{"compound": "aluminum orthoniobate (AlNbO4)", "space_group": "I-4m2, no. 119", "system": "ε_biax = +1% in the (001) plane", "method": "r2SCAN meta-GGA", "lattice constant a [Å]": 3.841, "lattice constant c [Å]": 9.361, "density [g/cm³]": 4.422, "mean distance to the nearest neighbour [Å]": 1.928, "shortest distance from Al to its first shell of neighbours [Å]": 1.897, "longest distance from Al to its first shell of neighbours [Å]": 1.953}
{"compound": "AlB2N3", "space_group": "Cmc21, no. 36", "system": "ε_biax = +3% in the (001) plane", "method": "r2SCAN meta-GGA", "lattice constant a [Å]": 2.805, "lattice constant b [Å]": 15.05, "lattice constant c [Å]": 4.290, "density [g/cm³]": 3.324, "mean distance to the nearest neighbour [Å]": 1.629, "shortest distance from B to its first shell of neighbours [Å]": 1.565}
{"compound": "La4SnPb3O4", "space_group": "I4mm", "method": "GGA-PBEsol", "lattice constant a [Å]": 5.794, "lattice constant c [Å]": 16.65, "density [g/cm³]": 8.081, "mean distance to the nearest neighbour [Å]": 2.632}
{"compound": "orthorhombic ruthenium diboride", "method": "GGA-PBEsol", "lattice constant a [Å]": 2.850, "lattice constant b [Å]": 4.625, "lattice constant c [Å]": 4.024, "density [g/cm³]": 7.682, "mean distance to the nearest neighbour [Å]": 1.928, "measured": "a = 2.865 Å (neutron powder diffraction, on the paper's own axes), density = 7.567 g/cm³ (X-ray)"}
{"compound": "Sb2Ge2O7", "space_group": "C2/m, no. 12", "system": "under 12 GPa", "method": "r2SCAN meta-GGA", "lattice constant a [Å]": 7.133, "lattice constant b [Å]": 7.252, "lattice constant c [Å]": 4.904, "density [g/cm³]": 6.593, "mean distance to the nearest neighbour [Å]": 1.817, "mean distance from the Sb site to its 6 nearest neighbours [Å]": 2.229}
{"compound": "Li2MgZnH6", "space_group": "R3, no. 146", "system": "under 12 GPa", "method": "r2SCAN meta-GGA", "lattice constant a [Å]": 4.564, "lattice constant c [Å]": 12.18, "density [g/cm³]": 2.486, "mean distance to the nearest neighbour [Å]": 1.740, "shortest distance from Li to its first shell of neighbours [Å]": 1.744, "longest distance from Li to its first shell of neighbours [Å]": 1.902}
{"compound": "Pb4SnS3Se2", "space_group": "I4mm", "method": "r2SCAN meta-GGA", "lattice constant a [Å]": 4.263, "lattice constant c [Å]": 30.33, "density [g/cm³]": 7.241, "mean distance to the nearest neighbour [Å]": 2.883}
{"compound": "ScZrRuIr", "space_group": "F-43m", "method": "r2SCAN meta-GGA", "lattice constant a [Å]": 6.476, "density [g/cm³]": 10.50, "mean distance to the nearest neighbour [Å]": 2.804}
{"compound": "Ba2MgIn3", "space_group": "Cm, no. 8", "method": "r2SCAN meta-GGA", "lattice constant a [Å]": 12.29, "lattice constant b [Å]": 5.233, "lattice constant c [Å]": 8.632, "density [g/cm³]": 5.384, "mean distance to the nearest neighbour [Å]": 3.210, "β of the conventional cell [°]": 134.4}
{"compound": "dimagnesium tricarbide (Mg2C3)", "space_group": "C2/m, no. 12", "method": "HSE06 hybrid DFT", "lattice constant a [Å]": 4.783, "lattice constant b [Å]": 4.665, "lattice constant c [Å]": 5.008, "density [g/cm³]": 2.598, "mean distance to the nearest neighbour [Å]": 1.684, "β of the conventional cell [°]": 104.5, "measured": "a = 4.831, b = 4.7 Å (synchrotron powder X-ray diffraction, on the paper's own axes), density = 2.58 g/cm³ (β, monoclinic)"}
{"compound": "Ti2AgCuGa2", "space_group": "P-6m2, no. 187", "system": "under 12 GPa", "method": "r2SCAN meta-GGA", "lattice constant a [Å]": 4.220, "lattice constant c [Å]": 5.514, "density [g/cm³]": 7.941, "mean distance to the nearest neighbour [Å]": 2.515, "mean distance from the Cu site to its 11 nearest neighbours [Å]": 2.681}
{"compound": "Al7P2As3Sb2", "space_group": "R3m", "method": "r2SCAN meta-GGA", "lattice constant a [Å]": 4.071, "lattice constant c [Å]": 70.04, "density [g/cm³]": 3.563, "mean distance to the nearest neighbour [Å]": 2.460}